HSE06 gives MoO4Zn2 [C2/c] a density of 5.094 g/cm³, a mean distance to the nearest neighbour of 1.853 Å, a lattice constant a of 7.937 Å, a lattice constant b of 11.03 Å, a lattice constant c of 4.785 Å and a β of the conventional cell of 115.2 °. TM gives Nb a volume of 17.8 Å³ per atom. When it is measured, the volume is 18.07 Å³/atom (diffraction). MS-PBEl predicts that MgZrCuRh [P-42m] (remark: doubtful: it includes the strain energy of another functional's geometry) has a formation energy of -0.42 eV per atom. PBEsol gives BaC6Ta4 [P4/mmm] (-1% uniaxial strain along [110]) a density of states within about 0.4 eV of the Fermi level of 0.548 states/eV per atom, an energy relative to the unstrained cell of 0.458 meV/atom and a uniaxial stress, positive in tension of -0.892 GPa. HSE06+D3 predicts that S [C2/c] (at 4 GPa) (remark: doubtful) has a mean electron effective mass of 0.79 electron masses. PBEsol gives CGeSi2 [Cmm2] (+3% uniaxial strain along [001]) a volume of 15.2 Å³ per atom. PBEsol gives Cd2PbSe4Zn [P1] a volume of 27.0 Å³ per atom. r2SCAN+D3(BJ) gives AtNZr [Pmmn] a calculated smallest direct gap of 1.107 eV. MACE-MPA-0 (machine-learned potential) gives LaNbO4 [I41/amd] a shear modulus (Hill average) of 31.26 GPa, a Young's modulus (Hill average) of 85.06 GPa, an elastic constant C11 of 166.4 GPa, an elastic constant C12 of 48.09 GPa, an elastic constant C13 of 69.47 GPa and an elastic constant C33 of 223.1 GPa. r²SCAN predicts that beta-ZrSi [Cmcm] (-3% uniaxial strain along [001]) has a volume of 17.4 Å³ per atom. In the lab, unstrained ZrSi (Cmcm) shows a volume of 17.49 Å³/atom (diffraction). HSE06+BSE predicts that cubic CaO3Si perovskite (-1.5% uniaxial strain along [001]) has a refractive index at 589 nm with excitons of 1.945. Experiment gives unstrained CaO3Si (phase not stated) a refractive index of 1.63 (powder). HSE06 predicts that SrPtCuGa2 [P4/nmm] (+1.5% biaxial strain in the (001) plane) (remark: doubtful) has a density of states within about 0.2 eV of the Fermi level of 0.378 states/eV per atom. r2SCAN-L gives PbPd2Sc2 [P4/mbm] (+3% biaxial strain in the (110) plane) a density of states within about 0.2 eV of the Fermi level of 0.592 states/eV per atom. HSE06 predicts that K2TaAlO6 [I4/mmm] has a calculated band gap of 0.00 eV. MACE-MPA-0 (machine-learned potential) predicts that Zn6SSe4Te [P3m1] has a lowest optical phonon at the zone centre (negative if imaginary) of 27.67 cm⁻¹. PBEsol predicts that Co3Rh2 [Fmmm] (at 2.5 GPa) has a longest distance from Co to its first shell of neighbours of 3.038 Å and a change in volume of -1.019 %. PBEsol predicts that GeIr2Si3Ti4 [Imma] has a formation energy of -0.89 eV per atom. r²SCAN predicts that Hg3S4Sn [P-43m] has a formation energy of -0.19 eV per atom. PBEsol predicts that MnSb4Se7 [C2/m] (spins up-up-down) has a largest spin moment on one atom of 4.077 μB. r²SCAN gives Cu3Pt4W [I4/mmm] a lattice constant a of 3.911 Å, a lattice constant c of 14.66 Å, a density of 17.11 g/cm³ and a mean distance to the nearest neighbour of 2.663 Å. PET-OMAD-S (machine-learned potential) predicts that MgPbSe2 [I-42d] has an elastic constant C11 of 46.14 GPa, an elastic constant C12 of 37.75 GPa, an elastic constant C13 of 35.44 GPa, an elastic constant C33 of 34.58 GPa and an elastic constant C44 of 2.18 GPa. r²SCAN predicts that NbPt [P4/nmm] has an elastic constant C13 of 164.1 GPa, an elastic constant C33 of 337.3 GPa, an elastic constant C44 of 107.1 GPa and a Poisson's ratio (Hill average) of 0.357. PBEsol+DMFT gives Cl6K2LiTi [P-3m1] a largest lasting moment of a d shell in the paramagnet of 0.990 μB and a largest instantaneous moment of a d shell of 1.390 μB. WC predicts that Co2Ni5Sn [I4/mmm] has a calculated band gap of 0.00 eV.